Sr2Si (Pnma): calculated and measured properties

Volume
- experiment: 33.35 Å³/atom (diffraction)
- calculated, SevenNet-0+D3(BJ) (machine-learned potential): 32.03 Å³/atom
- calculated, SevenNet-l3i5 (machine-learned potential): 33.82 Å³/atom
- calculated, HSE06+D3: 31.15 Å³/atom
- calculated, LDA: 30.84 Å³/atom
- calculated, GGA-PBEsol: 32.08 Å³/atom
- calculated, PET-OMAD-S (machine-learned potential): 31.92 Å³/atom

Formation energy
- experiment: -119.1 kJ/mol, or -0.4115 eV/atom (formation enthalpy, powder, 298 K, Knudsen effusion mass spectrometry and weight loss)
- calculated, HSE06+D3: -0.484 eV/atom
- calculated, PET-OMAD-S (machine-learned potential): -0.399 eV/atom
- calculated, GGA-PBEsol: -0.393 eV/atom